Calculated properties

1. rhombohedral Co4Al3Si (R3, rhombohedral): LDA (remark: doubtful: it includes the strain energy of another functional's geometry) formation energy -0.59 eV per atom
2. rhombohedral CuInSe2 (R-3m, rhombohedral), under biaxial strain of -1.5% in the (0001) plane: MACE-MPA-0 (machine-learned potential) volume 20.4 Å³ per atom [observed: unstrained CuInSe2 (I-42d): volume = 24.29 Å³/atom (diffraction)]
3. K2Au2TiTe4 (C222): PBEsol onset of strong absorption (10 per μm) 1.187 eV, reflectance at 589 nm 37.86 %, refractive index at 589 nm 2.678, extinction coefficient at 589 nm 1.927, refractive index at 193 nm 1.586, extinction coefficient at 193 nm 1.863
4. monoclinic Cu4Ag2PdIn3Sn2 (Pm, monoclinic), under uniaxial strain of +3% in the [001] direction: r2SCAN longest distance from Sn to its first shell of neighbours 3.284 Å, mean transverse strain -1.026 %
5. tetragonal Sn8Pb (I4/mmm, tetragonal): r2SCAN density 7.679 g/cm³, mean distance to the nearest neighbour 3.346 Å, mean distance from the Sn site to its 12 nearest neighbours 3.396 Å
6. monoclinic Mo2Ru7Co3 (Pm, monoclinic): r2SCAN shortest distance from Mo to its first shell of neighbours 2.584 Å, longest distance from Mo to its first shell of neighbours 2.699 Å
7. trigonal Nb2MoS2Se4 (P3m1, trigonal), under uniaxial strain of +2.4% in the [11-20] direction: MS-PBEl calculated band gap 0.00 eV
8. monoclinic ordered Hf0.5Zr0.5N (C2/m, monoclinic): SCAN (remark: doubtful: it includes the strain energy of another functional's geometry) formation energy -1.99 eV per atom
9. rhombohedral Zr2Ta3Cr (R-3m, rhombohedral), under uniaxial strain of +2.4% in the [1-100] direction: HSEsol density of states within about 0.2 eV of the Fermi level 0.750 states/eV per atom
10. MoFe2AuN (P4/mmm): LAK (remark: doubtful) volume 13.4 Å³ per atom
11. tetragonal PdIn5 (P4/mmm, tetragonal), [110] axis strained by +1.5%, remaining dimensions unchanged: PBEsol density of states within about 0.2 eV of the Fermi level 0.381 states/eV per atom, energy relative to the unstrained cell 1.237 meV/atom, uniaxial stress, positive in tension 1.106 GPa
12. monoclinic ordered Sn0.25Si0.75O2 (C2, monoclinic): rigid-ion Morse (force field) bulk modulus 10 GPa
13. Co4Ni4N (I4/mmm): rev-vdW-DF2 net magnetic moment 0.78 μB per atom
14. ZnTl2CdF6 (P4/mmm), at 3 GPa: RS-DDH calculated smallest direct gap 6.197 eV
15. rhombohedral Cu5InF8 (R-3m, rhombohedral): SevenNet-l3i5 (machine-learned potential) formation energy -1.35 eV per atom
16. Li3TaO4 (P-421m): r2SCAN (remark: doubtful: it includes the strain energy of another functional's geometry) energy relative to the Pmn21 order 60.45 meV/atom
17. vacancy-ordered double perovskite Cs2TeBr6 (Fm-3m, cubic): PBEsol (remark: without LO-TO splitting) highest zone-center phonon frequency 193 cm⁻¹
18. orthorhombic HfZrCdC (Amm2, orthorhombic), +3.38% shear deformation between [100] and [010]: v2-sregTM density of states within about 0.2 eV of the Fermi level 0.378 states/eV per atom
19. tetragonal C4H12Br2CuN20 (P4nc, tetragonal): SevenNet-l3i5+D3(BJ) (machine-learned potential) (remark: without LO-TO splitting) highest zone-center phonon frequency 3443 cm⁻¹
20. monoclinic RuBi2 (C2/m, monoclinic): SCAN volume 25.3 Å³ per atom
21. monoclinic Sr4Ni3PdIn4 (Pm, monoclinic), under biaxial strain of -1% in the (010) plane: r2SCAN longest distance from In to its first shell of neighbours 2.866 Å, strain normal to the (010) plane 1.100 %
22. orthorhombic Rb2PbTe2 (Ibam, orthorhombic): ωB97X calculated band gap 5.42 eV
23. orthorhombic Ga2TaBiO8 (Cmmm, orthorhombic), at p = 6 GPa: B3LYP calculated smallest direct gap 2.200 eV
24. TiCr2Ag9 (P4/mmm), on the lattice of TiCr2Pt9: MACE-MPA-0 (machine-learned potential) bulk modulus 205 GPa